DFT results

Formula; Symmetry; Case; Functional; Remark; Result; experiment
SrPbRu₂O₆; #121; -; r2SCAN; -; calculated band gap 0.00 eV; -
rutile MoO2; P42/mnm; -; PBE; -; largest spin moment on one atom 1.146 μB; -
Ir₂Pt₂GeSi₃; #6; +2% isotropic strain within the (001) plane; r2SCAN; -; "density of states within about 0.2 eV of the Fermi level 0.142 states/eV per atom; energy relative to the unstrained cell 12.34 meV/atom; mean in-plane stress, positive in tension 6.405 GPa"; -
La₂CuTiS₆; #225; -; r2SCAN; -; formation energy -1.54 eV per atom; -
Zn₄Te₃S; #215; -0.8% isotropic strain within the (001) plane; PBEsol; doubtful; mean electronic relative permittivity 8.586; -
PbSi; F-43m; -; PBE; -; "density 6.294 g/cm³; mean distance to the nearest neighbour 2.722 Å; lattice constant a 6.285 Å; mean distance from the Si site to its 4 nearest neighbours 2.722 Å"; -
Mg₃BiPAs₂; #187; under an applied pressure of 2 GPa; PET-OMAD-S+D3(BJ) (machine-learned potential); -; lowest optical phonon at the zone centre (negative if imaginary) -46.46 cm⁻¹; -
SrAl₄; #139; +1.5% isotropic strain within the (110) plane; PBEsol; -; volume 22.3 Å³ per atom; -
Cd₃Zn₃S₅Se; #156; -; Stillinger-Weber (force field); -; lowest optical phonon at the zone centre (negative if imaginary) 43.78 cm⁻¹; -
Zr₃NbN₄; #187; -; r2SCAN; -; formation energy -1.77 eV per atom; -
SnV₄Ge₅; #44; keeping the SnSi₄Ge₅ lattice; LDA; -; magnetic moment 0.00 μB per atom; -
Mg₄SeTe₃; #8; +3% isotropic strain within the (001) plane; PBE; -; volume 33.1 Å³ per atom; -
GaAlNAs; #156; uniaxially strained by +1.5% along [0001]; PBE; -; "lattice constant a 3.546 Å; lattice constant c 6.139 Å; density 4.611 g/cm³; mean distance to the nearest neighbour 2.115 Å; shortest distance from As to its first shell of neighbours 2.354 Å; longest distance from As to its first shell of neighbours 2.534 Å"; -
Zr₃Si₃N₈; #146; -; MACE-MPA-0 (machine-learned potential); -; lowest optical phonon at the zone centre (negative if imaginary) 112.7 cm⁻¹; -
CuAl; #187; uniaxially strained by -2.25% along [0001]; rVV10; -; lowest optical phonon at the zone centre (negative if imaginary) 181.3 cm⁻¹; -
CoIr; #99; -; r2SCAN; doubtful: it includes the strain energy of another functional's geometry; energy relative to the P4/nmm order with 17% unlike pairs 13.91 meV/atom; -
NiFe; R-3m; -; MACE-MPA-0 (machine-learned potential); -; energy relative to the C2/m structure 34.91 meV/atom; -
CoPdSn₄; #123; keeping the CoNiSn₄ lattice; PBEsol; -; calculated band gap 0.00 eV; -
Pb₂HfTiO₆; #25; -1% isotropic strain within the (001) plane; PET-MAD-S 1.6 (machine-learned potential); -; volume 13.5 Å³ per atom; -
Pt; -; under an applied pressure of 16 GPa; rev-vdW-DF2; -; "density of states within about 0.2 eV of the Fermi level 1.719 states/eV per atom; mean Fermi velocity 4.455 10⁵ m/s"; -
Mg₃ZnS₂Se₂; #139; uniaxially strained by +0.75% along [100]; r2SCAN; -; calculated band gap 0.67 eV; -
Ag2S; Cmcm; -1.5% uniaxial strain along [100]; PBEsol; -; "lattice constant a 4.581 Å; lattice constant b 7.062 Å; lattice constant c 7.284 Å; density 6.984 g/cm³; mean distance to the nearest neighbour 2.413 Å; shortest distance from Ag to its first shell of neighbours 2.387 Å"; unstrained Ag2S (phase not stated): density 7 g/cm³ (acanthite or argentite, not distinguished)
LaYAl2O6; P4/mmm; -; GW (G0W0@PBE); -; calculated smallest direct gap 4.814 eV; -
SnSi₃O₈; #12; applied [100]–[010] shear of +3%; PBE; -; calculated band gap 3.04 eV; -
SrTiO3; P63/mmc; -; rigid-ion Morse (force field); -; volume 12.6 Å³ per atom; SrTiO3 (Pm-3m): volume 11.91 Å³/atom (diffraction)
AlBSb₂; #160; -; PBEsol; -; volume 23.4 Å³ per atom; -
CeRu₂Si₂; #139; -; PBEsol; -; lowest optical phonon at the zone centre (negative if imaginary) 118.0 cm⁻¹; -
BaGd; Pm-3m; -; LDA; -; volume 38.6 Å³ per atom; -
Pb₂SSe; #166; +3% isotropic strain within the (0001) plane; PBEsol; -; strain normal to the (0001) plane -3.322 %; -
BaCaHfTiO₆; #82; under an applied pressure of 2.5 GPa; LDA; -; electron effective mass 1.83 electron masses; -
hcp Ni; -; -; PBEsol; -; "density 9.364 g/cm³; mean distance to the nearest neighbour 2.445 Å; lattice constant a 2.445 Å; lattice constant c 4.021 Å; shortest distance from Ni to another atom 2.445 Å"; "a = 2.5, c = 4.09 Å (α, hcp); Ni (α): density 8.9 g/cm³ (293 K)"
Ba3ZrTi2O9; Pmm2; -; vdW-DF2; doubtful: it includes the strain energy of another functional's geometry; formation energy -3.57 eV per atom; -